First-principles data

Within TM, LaFAt2 in R3m is found to have a calculated smallest direct gap of 2.171 eV.

a Sr₂AuSb(110) slab in Fm3̄m (13.7 Å thin film) was studied in r2SCAN+rVV10, where its calculated smallest direct gap equals 0.608 eV.

Within HISS, an ultrathin sheet of ScBr₂I in C2/m (1-layer slab) is found to have a calculated smallest direct gap of 4.387 eV.

Within HSE06, K2NaScF6 in I4/m is found to have a calculated smallest direct gap of 9.155 eV.

A sheet of LiO2Cl in P42/ncm (2 layers) was studied in PBEsol+D3(BJ), where its calculated smallest direct gap equals 2.950 eV.

RbBi₂Br₇ in P1̄ was studied in HISS, where its calculated smallest direct gap equals 4.088 eV.

Within HSE06@PBE, Al2GaP2As in Imm2 is found to have a calculated smallest direct gap of 2.360 eV.

VMoTaO6 in P-421m was studied in HSE12 (remark: doubtful), where its calculated smallest direct gap equals 0.632 eV.

a zinc metasilicate(010) slab in Pnc2 (10.8 Å thin film) was studied in HISS, where its calculated smallest direct gap equals 5.737 eV.

Within HSE06, tin disulfide in I4̄2d is found to have a calculated smallest direct gap of 3.142 eV. In experiments on SnS2 (P-3m1), the smallest direct gap is 2.88 eV (optical measurement).

Within HSE06, a vacancy-ordered double perovskite rubidium hexachlorozirconate(111) slab (11.7 Å thin film) is found to have a calculated smallest direct gap of 5.094 eV.

a MgCdSeTe(010) slab in Cc (8.8 Å thin film) was studied in HSE06, where its calculated smallest direct gap equals 2.836 eV.

Within PBEsol, a SrAgBiSe₃(010) slab in P2₁/m (6.3 Å thin film) is found to have a calculated smallest direct gap of 0.979 eV.

Within LDA, the (11-20) surface of In2Al3P3Sb2 in R3m (8.3 Å film) is found to have a calculated smallest direct gap of 1.233 eV.

Within LDA, a MgCd₂Hg₂S₅(100) slab in I4̄m2 (8.3 Å thin film) is found to have a calculated smallest direct gap of 1.512 eV.

Within r2SCAN+D3(BJ), CuBiSeTe in R3̄m is found to have a calculated smallest direct gap of 0.607 eV.

Within r2SCAN+rVV10, h-BN in P63/mmc is found to have a calculated smallest direct gap of 5.176 eV. Experimentally, BN (hexagonal (h-BN), P63/mmc) has a smallest direct gap of 6.45 eV (film, doped, 300 K, photocurrent excitation spectroscopy).

a Pb₂Sn₂SeTe₃(101̄0) slab in R3̄m (3.8 Å thin film) was studied in HSE12, where its calculated smallest direct gap equals 0.462 eV.

Within HSE06, Ba₂AuN in R3̄m is found to have a calculated smallest direct gap of 1.264 eV and a hole mass (harmonic mean over directions) of 0.488 m_e.

Within HSE12s, the (010) surface of Pb4SnSe4Te in Cm (8.7 Å film) is found to have a calculated smallest direct gap of 1.389 eV. Experimentally, bulk Pb4SnSe4Te (alloy, Fm-3m) has a band gap of 0.14 eV (300 K, handbook value).

Within HSE06, a sheet of InTaOBr4 in C2 (4 layers) is found to have a calculated smallest direct gap of 1.957 eV and a hole mass (harmonic mean over directions) of 0.410 m_e.

Within r2SCAN, the (110) surface of vacancy-ordered double perovskite Rb2PdBr6 in Fm-3m (10.9 Å film) is found to have a calculated smallest direct gap of 0.796 eV.

a SrCuAs(112̄0) slab in P6₃/mmc (8.4 Å thin film) was studied in MGGAC, where its calculated smallest direct gap equals 1.093 eV.

a CdHg₄S₅(010) slab in Cm (6.2 Å thin film) was studied in HSEsol, where its calculated smallest direct gap equals 1.811 eV.

Within evGW0@r2SCAN, an ultrathin sheet of Mo₂SSeTe₂ in C2/m (1-layer slab) is found to have a calculated smallest direct gap of 2.315 eV.

cadmium diarsenide in Pna2₁ was studied in HSE06, where its calculated smallest direct gap equals 1.612 eV.

Within HISS, a (112̄0) thin film of Ga₃AlPSb₃ (approximately 8 Å thick, indexed in the ordered unit cell, with As on the outermost Sb sites) is found to have a calculated smallest direct gap of 2.100 eV.

Within N12-SX, a CsAgCdTe₂(100) slab in I4̄m2 (4.6 Å thin film) is found to have a calculated smallest direct gap of 1.918 eV.

The (110) surface of BeH2 in I-42d (8.3 Å film) was studied in LDA, where its calculated smallest direct gap equals 5.161 eV.

Within PBE0@PBE, a rocksalt silver chloride(001) slab (8.2 Å thin film) is found to have a calculated smallest direct gap of 4.880 eV. As measured, bulk AgCl (Fm-3m) has a smallest direct gap of 5.1 eV (roughly, at an unstated temperature, from the absorption edge).

Within r2SCAN, the (110) surface of Cs2KRhF6 in Fm-3m (9.6 Å film) is found to have a calculated smallest direct gap of 2.192 eV.

CsRbTe3 in Cmc21 was studied in HSE12, where its calculated smallest direct gap equals 1.643 eV.